* Cu2ClBr (Pmc21), (010) surface, 13.2 Å film: PET-OMAD-S (machine-learned potential) surface energy γ -0.1 J/m^2
* cubic CdS (F-43m, no. 216), (110) facet, 10.3 Å slab: DFT-PBEsol CBM depth below vacuum 4.4 eV; vs measured: CdS (P63mc): electron affinity 4.8 eV (single crystal, photoemission)
* SnGe (P3m1): DFT-PBEsol a 4.309 Å, cell length c 14.22 Å
* Au9HgSn2 (C2): RPBE+D3 density of states N(E) averaged over approximately E_F ± 0.4 eV 0.298 states/eV per atom